{"formula": "CaCu3Pt4O12", "sg": "No. 204", "xc": "DFT (r2SCAN)", "largest local moment [μ_B]": 0.61, "saturation magnetization [T]": 0.00, "energy by which FM order is favored over the best competing order [meV per magnetic atom]": -8}
{"formula": "GdCu2O4", "sg": "No. 15", "xc": "r²SCAN+U", "largest local moment [μ_B]": 6.89, "saturation magnetization [T]": 0.00, "energy by which FM order is favored over the best competing order [meV per magnetic atom]": -1}
{"formula": "Fe2PdAl2B2", "sg": "Cmmm", "xc": "DFT (r2SCAN)", "largest local moment [μ_B]": 1.65, "saturation magnetization [T]": 0.00, "magnitude of the spin polarisation of the Fermi-level density of states [%]": 0.00, "energy by which FM order is favored over the best competing order [meV per magnetic atom]": -21}
{"formula": "Y4CdGa3", "sg": "Imm2", "xc": "DFT (r2SCAN)", "largest local moment [μ_B]": 0.13, "saturation magnetization [T]": 0.06, "magnitude of the spin polarisation of the Fermi-level density of states [%]": 39, "energy by which FM order is favored over the best competing order [meV per magnetic atom]": 13}
{"formula": "MnGa2Se4", "sg": "No. 121", "measured": "MnGa2Se4 (I-4): ordered moment = 4.8 μB (for Mn, neutron powder diffraction at 4.2 and 3 K)", "xc": "DFT (r2SCAN)", "largest local moment [μ_B]": 4.27, "saturation magnetization [T]": 0.00, "energy by which FM order is favored over the best competing order [meV per magnetic atom]": -10}
{"formula": "HfCoGe", "sg": "No. 62", "xc": "DFT (r2SCAN)", "largest local moment [μ_B]": 1.01, "saturation magnetization [T]": 0.24, "magnitude of the spin polarisation of the Fermi-level density of states [%]": 16, "energy by which FM order is favored over the best competing order [meV per magnetic atom]": 7}
{"formula": "Co2In3", "sg": "No. 12", "xc": "DFT (r2SCAN)", "largest local moment [μ_B]": 1.52, "saturation magnetization [T]": 0.00, "magnitude of the spin polarisation of the Fermi-level density of states [%]": 0.00, "energy by which FM order is favored over the best competing order [meV per magnetic atom]": -61}
{"formula": "Ba5Bi3O", "sg": "I4/mcm", "xc": "DFT (r2SCAN)", "largest local moment [μ_B]": 0.22, "saturation magnetization [T]": 0.00, "energy by which FM order is favored over the best competing order [meV per magnetic atom]": -6}
{"formula": "CePdIn4", "sg": "No. 63", "xc": "DFT (r2SCAN)", "remark": "the magnetic order is undecided", "largest local moment [μ_B]": 1.05, "saturation magnetization [T]": 0.00, "magnitude of the spin polarisation of the Fermi-level density of states [%]": 0.00}
{"formula": "Mg2MoO4", "sg": "No. 91", "xc": "r²SCAN+U", "largest local moment [μ_B]": 1.08, "saturation magnetization [T]": 0.00, "energy by which FM order is favored over the best competing order [meV per magnetic atom]": -44}
{"formula": "TaCo3", "sg": "R-3m", "xc": "DFT (r2SCAN)", "largest local moment [μ_B]": 0.99, "saturation magnetization [T]": 0.46, "magnitude of the spin polarisation of the Fermi-level density of states [%]": 91, "energy by which FM order is favored over the best competing order [meV per magnetic atom]": 14}
{"formula": "Zr4AgIn3", "sg": "No. 139", "xc": "DFT (r2SCAN)", "remark": "the magnetic order is undecided", "largest local moment [μ_B]": 0.04, "saturation magnetization [T]": 0.02, "magnitude of the spin polarisation of the Fermi-level density of states [%]": 7, "energy by which FM order is favored over the best competing order [meV per magnetic atom]": 0.0}
{"formula": "ScFe6Ge6", "sg": "P6/mmm", "measured": "ordered moment = 1.52 μB (for Fe, 2 K, powder neutron diffraction)", "xc": "DFT (r2SCAN)", "largest local moment [μ_B]": 2.51, "saturation magnetization [T]": 0.00, "magnitude of the spin polarisation of the Fermi-level density of states [%]": 0.00, "energy by which FM order is favored over the best competing order [meV per magnetic atom]": -24}
{"formula": "Cu2NiSiO5", "sg": "No. 15", "xc": "r²SCAN+U", "remark": "the magnetic order is undecided", "largest local moment [μ_B]": 1.56, "saturation magnetization [T]": 0.00, "magnitude of the spin polarisation of the Fermi-level density of states [%]": 98}
{"formula": "GdNi7O12", "sg": "No. 204", "xc": "DFT (r2SCAN)", "remark": "the magnetic order is undecided", "largest local moment [μ_B]": 6.92, "saturation magnetization [T]": 0.00, "magnitude of the spin polarisation of the Fermi-level density of states [%]": 91, "energy by which FM order is favored over the best competing order [meV per magnetic atom]": 0.0}
{"formula": "Sc12Co6Sn", "sg": "No. 204", "xc": "DFT (r2SCAN)", "largest local moment [μ_B]": 0.70, "saturation magnetization [T]": 0.01, "magnitude of the spin polarisation of the Fermi-level density of states [%]": 15, "energy by which FM order is favored over the best competing order [meV per magnetic atom]": 6}
{"formula": "Na3HgF6", "sg": "No. 146", "xc": "vdW-DF-cx", "remark": "the magnetic order is undecided", "largest local moment [μ_B]": 0.28, "saturation magnetization [T]": 0.08, "magnitude of the spin polarisation of the Fermi-level density of states [%]": 100, "energy by which FM order is favored over the best competing order [meV per magnetic atom]": 8}
{"formula": "KMn3O6", "sg": "No. 8", "xc": "r²SCAN+U", "largest local moment [μ_B]": 3.35, "saturation magnetization [T]": 0.00, "energy by which FM order is favored over the best competing order [meV per magnetic atom]": -8}
{"formula": "CrO(PO4)", "sg": "No. 85", "xc": "r²SCAN+U+rVV10", "largest local moment [μ_B]": 0.83, "saturation magnetization [T]": 0.15, "energy by which FM order is favored over the best competing order [meV per magnetic atom]": 1}
{"formula": "InV2O5", "sg": "No. 63", "xc": "DFT (r2SCAN)", "remark": "the magnetic order is undecided", "largest local moment [μ_B]": 1.14, "saturation magnetization [T]": 0.36, "magnitude of the spin polarisation of the Fermi-level density of states [%]": 100, "energy by which FM order is favored over the best competing order [meV per magnetic atom]": 2}
{"formula": "TiNb3S6", "sg": "No. 182", "xc": "DFT (r2SCAN)", "remark": "the magnetic order is undecided", "largest local moment [μ_B]": 0.78, "saturation magnetization [T]": 0.06, "magnitude of the spin polarisation of the Fermi-level density of states [%]": 74, "energy by which FM order is favored over the best competing order [meV per magnetic atom]": 2}
{"formula": "PtAlO4", "sg": "No. 109", "xc": "DFT (r2SCAN)", "largest local moment [μ_B]": 0.28, "saturation magnetization [T]": 0.20, "energy by which FM order is favored over the best competing order [meV per magnetic atom]": 19}
{"formula": "SmCoGa2", "sg": "Cmmm", "xc": "DFT (r2SCAN)", "remark": "4f moments left out", "largest local moment [μ_B]": 1.30, "saturation magnetization [T]": 0.00, "magnitude of the spin polarisation of the Fermi-level density of states [%]": 0.00, "energy by which FM order is favored over the best competing order [meV per magnetic atom]": -84}
{"formula": "U3P2S", "sg": "No. 164", "xc": "DFT (r2SCAN)", "largest local moment [μ_B]": 2.32, "saturation magnetization [T]": 0.69, "magnitude of the spin polarisation of the Fermi-level density of states [%]": 10, "energy by which FM order is favored over the best competing order [meV per magnetic atom]": 34}